First-principles data

At the PBEsol level, stishovite (SiO2) in P42/mnm (at 4 GPa) shows a computed band gap E<sub>g</sub> of 5.53 eV. In experiments on SiO2 (P42/mnm) at ambient pressure, the optical gap is 8.75 eV (single crystal, 290 K, optical absorption threshold). At the PBEsol level, AuGa2 in P-3m1 (remark: doubtful) shows a ⟨v<sub>F</sub>⟩ of 10.83 10⁵ m/s. According to r2SCAN, Y<sub>4</sub>AsO<sub>4</sub>Cl in P2/m (under uniaxial strain of -0.5% in the [010] direction) has a strain-induced change in total energy of 0.228 meV atom⁻¹ and a σ<sub>uniaxial</sub> (tensile > 0) of -0.744 GPa. According to PBEsol, ordered KCl<sub>0.75</sub>Br<sub>0.25</sub> in R-3m (ε<sub>biax</sub> = +2% in the (0001) plane) has a hole conductivity effective mass (directional harmonic mean) of 2.278 m₀, a strain-induced change in total energy of 1.894 meV atom⁻¹ and an average in-plane stress (tensile positive) of 0.472 GPa.